{"compound": "Ti3Co2Cu", "space_group": "P4/mmm", "method": "DFT-LDA", "remark": "doubtful: it includes the strain energy of another functional's geometry", "enthalpy of formation [eV atom⁻¹]": -0.31}
{"compound": "Ga₄NAs₃", "space_group": "Pmm2", "method": "PET-OMAD-S (machine-learned potential)", "enthalpy of formation [eV atom⁻¹]": -0.23}
{"compound": "Pt₄CuAl₅", "space_group": "P4/mmm", "method": "HSE06 hybrid DFT", "remark": "doubtful: it includes the strain energy of another functional's geometry", "enthalpy of formation [eV atom⁻¹]": -0.95}
{"compound": "ordered La₂GeS₀.₅Se₀.₅", "space_group": "Imma", "system": "Imma order with 46% unlike pairs", "method": "r2SCAN meta-GGA", "enthalpy of formation [eV atom⁻¹]": -1.70}
{"compound": "barium fluorotitanate (BaTiF₆)", "space_group": "R3̄m", "method": "r2SCAN meta-GGA", "enthalpy of formation [eV atom⁻¹]": -3.99}
{"compound": "RbTlAg₂Te₂", "space_group": "P3̄m1", "method": "DFT (PBEsol)", "enthalpy of formation [eV atom⁻¹]": -0.37}
{"compound": "Ba₆Zn₂AgIn₃", "space_group": "Immm", "method": "r2SCAN+SOC", "remark": "doubtful: it includes the strain energy of another functional's geometry", "enthalpy of formation [eV atom⁻¹]": -0.35}
{"compound": "BWO (Bi₂WO₆)", "space_group": "Aea2", "method": "r2SCAN meta-GGA", "enthalpy of formation [eV atom⁻¹]": -1.86, "measured": "Bi2WO6 (Pca21): formation enthalpy -1441 kJ/mol (oxide-melt solution calorimetry)"}
{"compound": "SrSnS₃", "space_group": "Cmcm", "method": "PET-MAD-S 1.6 (machine-learned potential)", "enthalpy of formation [eV atom⁻¹]": -1.28}
{"compound": "Y₅S₆", "space_group": "C2/m", "method": "r2SCAN meta-GGA", "enthalpy of formation [eV atom⁻¹]": -2.39}
{"compound": "Ba₂MnB₂O₆", "space_group": "R3̄m", "method": "DFT (PBEsol)", "remark": "not the ground state", "enthalpy of formation [eV atom⁻¹]": -2.58}
{"compound": "TaMo6", "space_group": "I4/mmm", "method": "r2SCAN meta-GGA", "enthalpy of formation [eV atom⁻¹]": -0.08}